vdW-DF-cx run on B1 GdAs finished: magnetization M = 3.50 μ_B/atom
DFT (r2SCAN) run on orthorhombic VPbO3Cl (Pnma, orthorhombic) finished: formation energy = -2.09 eV per atom
PET-OMATPES (a learned potential that was trained on r2SCAN), at its own relaxed structure and not DFT's run on orthorhombic Al2NiY (Cmcm, orthorhombic) finished: average volume per atom = 17.7 Å3/atom
revTPSS run on tetragonal Cu2SrO2 (I4_1/amd, tetragonal) finished: formation energy = -1.31 eV per atom
vdW-DF2 run on hexagonal close-packed Tm finished: K0 = 46 GPa; vs measured: bulk modulus = 45 GPa (293 K, adiabatic)
optB86b-vdW run on monoclinic Sb5O7I (P2_1/c, monoclinic) finished: lattice parameter along the a axis = 6.795 Å, unit-cell parameter b = 12.629 Å, unit-cell parameter c = 13.462 Å, interaxial angle β = 121.28 degrees
HSEsol run on orthorhombic ZrI3 (Pmmn, orthorhombic) finished: lattice parameter along the a axis = 6.609 Å, unit-cell parameter b = 12.838 Å, unit-cell parameter c = 7.426 Å; vs measured: a = 6.679, b = 12.594, c = 7.292 Å (293 K, diffraction, on the paper's own axes)
r2SCAN+rVV10 run on orthorhombic NiLaC2 (Amm2, orthorhombic) finished: average volume per atom = 13.8 Å3/atom
DFT (PBE) run on CaAl4O7 (C2/c) finished: lattice parameter along the a axis = 12.972 Å, unit-cell parameter b = 8.963 Å, unit-cell parameter c = 5.494 Å, interaxial angle β = 106.26 degrees; vs measured: a = 12.894, b = 8.89, c = 5.449 Å (powder, X-ray diffraction, on the paper's own axes)
vdW-DF-cx run on dwornikite (NiSO4·H2O) finished: formation energy = -1.15 eV per atom
r2SCAN+D3 run on NaI (Fm-3m) finished: maximum Gamma-point phonon wavenumber with the LO-TO correction = 179 cm⁻¹, longitudinal optical phonon frequency at the Γ point = 179 cm⁻¹; vs measured: zone-centre LO phonon = 176 cm⁻¹ (NaCl type)
HSE06+D3 run on NiAs-type PbPt finished: formation energy = -0.32 eV per atom; vs measured: formation enthalpy = -69.39 kJ/mol (high-temperature direct synthesis calorimetry)